Crystal	Symmetry	System	Method	Remark	Result	experimental value
CaGdLuO4	No. 74	-	r2SCAN	-	mass per unit volume 6.59 g/cm³; E_hull (compound itself excluded from the hull) 62 meV atom⁻¹; energy of cohesion 6.68 eV/atom	-
ZnS	P63/mmc	-	r2SCAN	-	mass per unit volume 4.08 g/cm³; E_hull (compound itself excluded from the hull) 177 meV atom⁻¹; energy of cohesion 3.02 eV/atom	ZnS (phase not stated): density 4100 kg/m³ (Ag-activated scintillator); ZnS (β, F-43m): cohesive energy 3.17 eV per atom (298 K)
RbCuSc2Zr2F16	No. 2	-	HSE06	-	cell volume per atom 13.0 A^3/atom	-
Ag3Mg2TaO6	P63/mcm	neutral O vacancy	r2SCAN	-	change in total cell magnetization due to one vacancy 0.00 μB	-
Ga2IrO6	No. 58	-	r2SCAN	-	net spin moment 0.00 Bohr magnetons per atom	-
NaCa5Nb6O19	No. 5	-	r2SCAN	with most of the surface rearranged	elongation of the equilibrium crystal habit 1.01; Wulff shape flatness 2.28; Wulff area ratio A_{hkl}/A_total for the dominant form 54 %; weighted surface energy of the Wulff shape 0.80 J m-2; 5 nm particle formation energy -2.959 eV/atom; ECS sphericity 0.79	-
NiZr2Te2	No. 166	-	r2SCAN	-	mass per unit volume 6.49 g/cm³; E_hull (compound itself excluded from the hull) 345 meV atom⁻¹; energy of cohesion 4.67 eV/atom; D(E_F) 0.59 per eV per atom	-
InGaS3	No. 159	-	HSE06	-	calculated E_g (direct) 2.00 eV	InGaS3 (P61): band gap 2.73 eV (imaging spectroscopic ellipsometry)
pure-silica chabazite (SiO2)	No. 166	-	HSE06	-	calculated energy band gap 7.55 eV	SiO2 (phase not stated): band gap 8.95 eV
Lu6PtGe2Si8	Pmm2	-	r2SCAN	-	cell volume per atom 18.6 A^3/atom	-
Rb2Te3	Cmc21	-	HSE06	-	calculated E_g (direct) 1.18 eV; calculated E_gap with SO coupling 1.00 eV	-
Ag2Cd2P3S9	No. 5	-	HSE06	-	calculated E_g (direct) 2.85 eV; mass per unit volume 3.52 g/cm³; E_hull (compound itself excluded from the hull) 6 meV atom⁻¹	-
orthorhombic Sc2W3O12	-	-	HSE06	-	calculated E_g (direct) 5.86 eV; calculated E_gap with SO coupling 5.75 eV	-
Nb3V2Te4	No. 8	-	r²SCAN+rVV10	-	calculated energy band gap 0.15 eV	-
Sr3LaAl8Th4O24	No. 155	-	r²SCAN+U	-	formation energy per atom -3.59 eV/atom	-
Sr3MgCdSb2Te2	No. 156	-	r²SCAN+rVV10	-	net spin moment 0.00 Bohr magnetons per atom	-